| Formula | Space group | Case | Functional | V/N [Å³/atom] | experiment |
|---|---|---|---|---|---|
| WZnAl2 | Fmmm | - | optB88-vdW | 15.0 | - |
| niobium(II) sulfide | Cmcm | - | MS-PBEl | 15.5 | NbS (P-6m2): volume 15.55 Å³/atom (diffraction) |
| Ru5NiPt2 | I4/mmm | - | r2SCAN+rVV10 | 13.5 | - |
| Ru6WNbSi4 | I4/mmm | [001] axis strained uniaxially by +1% | hybrid DFT (HSE06) | 13.1 | - |